At the BLYP level, AlB2N2Sb (P3m1, no. 156) (keeping the AlB2N2As lattice) shows a density of states within about 0.2 eV of the Fermi energy of 0.158 states/eV per atom.
According to PBEsol+SOC, Zr4RhCo3 (P4/mmm) has a density of states within about 0.2 eV of the Fermi energy of 1.079 states/eV per atom.
According to OFR2, Hf5Fe (C2/m, no. 12) has a density of states within about 0.2 eV of the Fermi energy of 1.054 states/eV per atom.
At the TPSS level, NiCo3Si8 (Cmmm, no. 65) ((001) plane strained biaxially by -0.8%) shows a density of states within about 0.4 eV of the Fermi energy of 0.275 states/eV per atom.
At the PET-OMat-S (machine-learned potential) level, hexagonal La2O3 (uniaxial [11-20] strain of +2%) shows a volume of 16.6 Å³ per atom. In experiments on unstrained La2O3 (Ia-3), the volume is 18.62 Å³/atom (diffraction).
According to HSE06 hybrid DFT, PdAuSn2 (P-3m1) (at 2 GPa) has a volume of 20.9 Å³ per atom.
At the DFT (PBEsol) level, CdMoIr2 (P4/mmm) shows a bulk modulus B of 237 GPa.
At the r2SCAN meta-GGA level, Hf3Ti2In3 (Immm) (+3.6% shear strain between [001] and [100]) shows a density of states within about 0.2 eV of the Fermi energy of 0.738 states/eV per atom, an E_strain of 6.178 meV atom⁻¹ and a tangential stress of 2.703 GPa.
According to DFT (PBEsol), Zr2FeIr2CoAl2 (P-4m2) (+1% uniaxial strain along [001]) has a volume of 14.7 Å³ per atom.
According to r2SCAN meta-GGA, InAl3O6 (C2/m) has a volume of 10.7 Å³ per atom.
At the DFT (PBEsol) level, Sr3WS6 (C2/m) (remark: doubtful: the gap is so narrow that the bands may be inverted) shows a conduction-band effective mass of 0.35 m_0.
According to SevenNet-0 (machine-learned potential), CuAg5As2S8 (C2, no. 5) (at 1 GPa) has a volume of 22.0 Å³ per atom.
At the DD-r²SCANH level, CS2 (Cmce, no. 64) (at 0.5 GPa) shows a computed direct band gap of 5.279 eV and a median photon energy of the optical transitions of 6.723 eV.
At the SevenNet-0+D3(BJ) (machine-learned potential) level, HfZrN2O (I4mm) shows a volume of 17.6 Å³ per atom.
At the DFT (PBEsol) level, Mn3FePd4 (P4/mmm, no. 123) (remark: not the ground state) shows a density of states within about 0.2 eV of the Fermi energy of 0.632 states/eV per atom, a spin polarization P close to the Fermi level of -55.50 %, a maximum local spin moment of 3.806 μB, a MCA energy (positive for easy-axis anisotropy) of 0.060 meV atom⁻¹, a uniaxial magnetocrystalline anisotropy constant Ku (positive for easy axis) of 0.681 MJ/m³ and an orbital moment m_orb of the most strongly magnetic element of 0.009 μB.
According to WC, D03 Fe3Ge has a volume of 11.3 Å³ per atom. Experiment gives Fe3Ge (P63/mmc) a volume of 12.21 Å³/atom (diffraction).